First-principles data

## Pd2GeSi (P4mm)
PBEsol results
volume: 14.7 Å³ per atom

## ScLiO2 (I4_1/amd)
PBEsol results
volume: 10.0 Å³ per atom

## wurtzite InP (P6_3mc)
rev-vdW-DF2 results
computed smallest direct gap: 0.368 eV
lab value: InP (P63mc): band gap 1.42 eV (nanostructure, 300 K, photoluminescence)

## TiSiO4 (P-3m1), on the lattice of GeSiO4
PBE results
hole mass (harmonic mean over directions): 1.161 m_e

## HfO2 (Pca21), +1% biaxial strain in the (001) plane
SCAN results
mean electron effective mass: 1.94 electron masses

## TiCdO3 (Imma), on the lattice of ZnTiO3
PBEsol results
mean electron effective mass: 0.69 electron masses

## CuAu-ordered Ga2AsP (P-4m2), -1.5% biaxial strain in the (001) plane
r2SCAN+D3(BJ) results
mean electron effective mass: 0.33 electron masses

## Cd3HgTe4 (Pm), +1.5% uniaxial strain along [010]
SevenNet-0 (machine-learned potential) results
volume: 36.7 Å³ per atom

## V4BiLiO12 (P-1), at 10 GPa
PBEsol results
hole mass (harmonic mean over directions): 0.774 m_e

## SiGe3C4 (P-43m), -3% biaxial strain in the (111) plane
LDA results
computed band gap: 1.51 eV

## Hf3TiO8 (Cmmm)
PBEsol results
volume: 11.8 Å³ per atom

## CuGaSi (P4/nmm), -3% biaxial strain in the (001) plane
LDA results
density of states within about 0.2 eV of the Fermi level: 0.254 states/eV per atom
mean in-plane stress, positive in tension: -1.911 GPa